With PET-OMat-S (machine-learned potential), we obtain for Pd₄CuGaP (space group No. 123) a bulk modulus of 156 GPa.

With DFT-r2SCAN, we obtain for RbMgSbI₆ (space group No. 149) (at 6 GPa) a lattice parameter a of 7.374 Å, a c-axis length of 6.823 Å, a mass density of 5.132 g/cc, an average nearest-neighbor distance of 2.876 Å, a d_min(Rb–first shell) of 3.249 Å and a largest Rb–ligand distance in the first coordination shell of 3.249 Å.

Calculations on ZnGa2SiAs4 (space group I-42m) (+2% biaxial strain in the (100) plane, other dimensions held) with HISS yield a calculated lowest direct bandgap of 1.821 eV, a strain-induced change in total energy of 9.792 meV per atom and a direction-averaged in-plane stress σip (positive for tension) of 3.428 GPa.

With mBEEF, we obtain for Hf2S (space group P63/mmc) (+1.2% biaxial strain in the (10-10) plane) (remark: doubtful) a density of states within about 0.2 eV of the Fermi energy of 0.468 states/eV per atom.

With DFT (LDA), we obtain for Zr₂V₃Mn (space group No. 166) a cell volume per atom of 15.0 Å^3/atom.

Calculations on Ga₂AlN₂P (space group No. 44) (+1.6% biaxial strain in the (001) plane) with DFT-PBEsol yield a largest P–ligand distance in the first coordination shell of 2.323 Å and an ε⊥ (normal to the (001) plane) of -1.789 %.

With r²SCAN+rVV10, we obtain for W₃MoS₃Se₅ (space group No. 156) a cell volume per atom of 19.7 Å^3/atom.

Calculations on ZnHfN2 (space group I-42d) with PET-OMat-S (machine-learned potential) yield a cell volume per atom of 13.8 Å^3/atom.

With SG4, we obtain for BaSrZn₂Sn₂ (space group No. 164) a ΔHf of -0.54 eV per atom.

Calculations on corundum-type Ga₂O₃ with DFT-PBEsol yield a minimum optical phonon frequency ω_min at the Γ point (imaginary modes negative) of 150.8 cm⁻¹, an orientation-averaged phonon thermal conductivity at 300 K of 14.38 W/(m·K), a lattice thermal conductivity perpendicular to the c axis at 300 K of 13.54 W/(m·K), a lattice thermal conductivity parallel to c (300 K) of 16.06 W/(m·K) and a directionally averaged lattice thermal conductivity at 300 K without isotope scattering of 14.50 W/(m·K). Experimentally, Ga2O3 (β, C2/m) has a thermal conductivity of 21 W/(m K) and a thermal conductivity of 0.2 W/(cm K), or 20 W/(m K).

With DFT-r2SCAN, we obtain for Ca2MgF6 (space group I4/mmm) a minimum optical phonon frequency ω_min at the Γ point (imaginary modes negative) of -50.04 cm⁻¹, an average high-frequency dielectric constant of 2.201, a direction-averaged n(0) of 1.484 and a Δn (ne − no) of -0.023.

With r²SCANh, we obtain for SrCuTeF (space group No. 129) (+2.4% uniaxial strain along [100], other dimensions held) a calculated band gap of 2.35 eV.

Calculations on HfTiMoNi (space group P4mm) with DFT-PBEsol yield a cell volume per atom of 15.4 Å^3/atom.

Calculations on Rb4SSe (space group P4/mmm) with evGW@r²SCAN yield a calculated lowest direct bandgap of 4.174 eV.

With DFT-HSE06, we obtain for In2AsN (space group P4/mmm) (at 8 GPa) a minimum optical phonon frequency ω_min at the Γ point (imaginary modes negative) of -169.0 cm⁻¹.

Calculations on AlAs (space group No. 136) with HSE03 yield a calculated band gap of 1.89 eV. In the lab, AlAs (cubic, F-43m) shows a band gap of 2.16 eV (indirect).

With DFT-PBEsol, we obtain for Ba₂AuP (space group No. 166) a ΔHf of -0.83 eV per atom.

Calculations on LaZrNO₂ (space group No. 24) with DFT-r2SCAN yield an average high-frequency dielectric constant of 6.005 and a direction-averaged n(0) of 2.450.

With DFT-r2SCAN, we obtain for VCrIr₃Fe₃ (space group No. 187) (remark: doubtful) a ΔHf of -0.20 eV per atom.

Calculations on ZrWS₃Se (space group No. 156) with DFT-HSE06 yield a density of states within about 0.2 eV of the Fermi energy of 0.223 states/eV per atom.

With PET-OMat-S (machine-learned potential), we obtain for Cd3Se2Te (space group P3m1) a cell volume per atom of 32.0 Å^3/atom.

With LDA (VWN), we obtain for Zr₂Ti₂GeSi (space group No. 99) a density of states within about 0.2 eV of the Fermi energy of 0.894 states/eV per atom.

With DFT (LDA), we obtain for CsTlSnCl5Br (space group Imm2) a ΔHf of -1.43 eV per atom.

With r²SCAN+D4, we obtain for wurtzite ZnSe (space group No. 186) a cell volume per atom of 22.5 Å^3/atom. Experimentally, it has a volume of 22.39 Å³/atom (diffraction).

With DFT-HSE06, we obtain for TbRu₂B₂ (space group No. 139) (-1.5% uniaxial strain along [110]) a cell volume per atom of 14.6 Å^3/atom.

Calculations on GeScSbSe (space group No. 156) with rVV10 yield a single-crystal elastic constant C33 of 29.93 GPa, a single-crystal elastic constant C44 of 1.19 GPa and a polycrystalline Poisson's ratio ν (Hill average) of 0.395.

With DFT-r2SCAN, we obtain for Pd2AuAl3 (space group P4/mmm) (on the lattice of Pd2NiAl3) a density of states within about 0.2 eV of the Fermi energy of 0.225 states/eV per atom, a direction-averaged Drude plasma frequency of 8.030 eV, a bare in-plane plasma frequency ωp,ab of 8.170 eV, an intraband plasma frequency ωp (E ∥ c) of 7.743 eV, a directionally averaged resistivity–mean free path product of 9.374 10⁻¹⁶ Ω m² and a bulk resistivity × MFP, basal plane of 9.035 10⁻¹⁶ Ω m².

Calculations on rock-salt GaTe (space group Fm-3m) (-3% uniaxial strain along [111]) with DFT-r2SCAN yield a density of states within about 0.2 eV of the Fermi energy of 0.392 states/eV per atom, a ⟨vF⟩ of 11.35 10⁵ m/s, a strain-induced change in total energy of 3.878 meV per atom and an axial stress under uniaxial loading (tensile positive) of -1.853 GPa.

With rVV10, we obtain for SnMo₃S₆Te₂ (space group No. 156) a cell volume per atom of 21.5 Å^3/atom.

Calculations on Y₄AsBiSb₂ (space group No. 65) (-3.6% biaxial strain in the (001) plane) with DFT-r2SCAN yield a density of states within about 0.2 eV of the Fermi energy of 0.123 states/eV per atom, a strain-induced change in total energy of 33.70 meV per atom and a direction-averaged in-plane stress σip (positive for tension) of -5.419 GPa.

Calculations on Y3TiN4 (space group Cmmm) with rev-vdW-DF2 (remark: doubtful: it includes the strain energy of another functional's geometry) yield a ΔHf of -1.84 eV per atom.

Calculations on Ti₂ZnSn (space group No. 139) with HSE12 yield a cell volume per atom of 17.0 Å^3/atom.